Computed values

Crystal, Space group, Case, Method, Remark, Calculated band gap Eg [eV], experiment
Sn2PtS3Se3, "P3m1, no. 156", under an applied pressure of 2 GPa, sX-LDA, -, 0.22, -
HfSeH2, "R-3m, no. 166", -, rev-vdW-DF2, -, 0.62, -
TlSnGaF6, "P3, no. 143", -, DFT (LDA), -, 4.02, -
alpha-NSe, -, under an applied pressure of 1 GPa, HSE12s, -, 2.65, -
D022 VPd3, "I4/mmm, no. 139", (001) in-plane biaxial strain of -2%, PBEsol+DMFT, -, 0.00, -
PbHg2ZnTe4, "P3m1, no. 156", -, r2SCAN+SOC, doubtful: the gap is so narrow that the bands may be crossed or inverted, 0.09, -
Ti4N3, "Cmmm, no. 65", -0.75% uniaxial deformation along [010], HSEsol, -, 0.00, -
Sc3PS2, "C2/m, no. 12", -, BEEF-vdW, -, 0.00, -
HfSiO4, I41/amd, +1% biaxial strain in the (100) plane, RS-DDH, -, 8.02, unstrained HfSiO4 (amorphous): band gap 6.0 eV
Ga3SbS3, "Cm, no. 8", -, r2SCAN+SOC, -, 0.43, -
hexagonal diamond Si, "P6_3/mmc, no. 194", "uniaxial strain ∥ [0001]: +1%, transverse dimensions constant", hybrid DFT (HSE06), -, 1.05, "unstrained Si (4-layer polytype, P63/mmc): band gap 1.2 eV (optical transmission)"
Ba2AgCuAs2, P-6m2, -, hybrid DFT (HSE06), -, 0.59, -
PtPdIn, "C2/m, no. 12", -, optPBE-vdW, -, 0.00, -
Al5P2AsN2, "I-4m2, no. 119", -, DD-PBE0, -, 1.92, -
Cd2MgSe2Te, "Immm, no. 71", fixed Pb2MgSe2Te cell, hybrid DFT (HSE06), -, 0.00, -
double perovskite Sr2AlTaO6, Fm-3m, -, hybrid DFT (HSE06), -, 5.23, -
NiYScSiO6, R3, -, PBEsol+SOC, -, 1.49, -
In3GaAlAs5, "R3m, no. 160", fixed In3GaAlP5 cell, GW (G₀W₀@r2SCAN), -, 1.22, -
BaSrPt2As2, "P-3m1, no. 164", -, SCAN+rVV10, -, 0.00, -
Al5P2As3, "I-4m2, no. 119", under an applied pressure of 6 GPa, WC, -, 1.15, -
wurtzite GaAs, P63mc, +6.75% shear strain between [0001] and [11-20], hybrid DFT (HSE06), -, 1.10, "unstrained GaAs (cubic, F-43m): band gap 1.4 eV (298 K)"
AlPS4, "I-4, no. 82", (001) in-plane biaxial strain of -3%, DFT-PBEsol, -, 2.04, -
As4S3O, "P1, no. 1", (001) in-plane biaxial strain of +3%, N12-SX, -, 0.86, -
Bi3SbTe4Br4, "Cm, no. 8", -, HSE06+D3(BJ), -, 1.53, -
Ti2Zn2Sn, Cmmm, -, DFT-PBEsol, -, 0.00, -
La2PdCuGe2, "P-6m2, no. 187", +1.6% uniaxial deformation along [1-100], hybrid DFT (HSE06), -, 0.00, -
Pb2BiNbO6, "R3, no. 146", -, vdW-DF-C09, -, 2.10, -
Ba2AlTaO6, "Fm-3m, no. 225", under an applied pressure of 10 GPa, evGW0@PBEsol, -, 5.63, -
Co2TaAl3, "Cmmm, no. 65", -, WC, -, 0.00, -
Al3As2Sb, "Imm2, no. 44", (010) in-plane biaxial strain of +1.5%, SCAN+rVV10, -, 1.34, -
YPd2Al, R-3m, -, DFT-PBEsol, -, 0.00, -
In3B4P4As3, "R3m, no. 160", -, DFT (r2SCAN), -, 0.00, -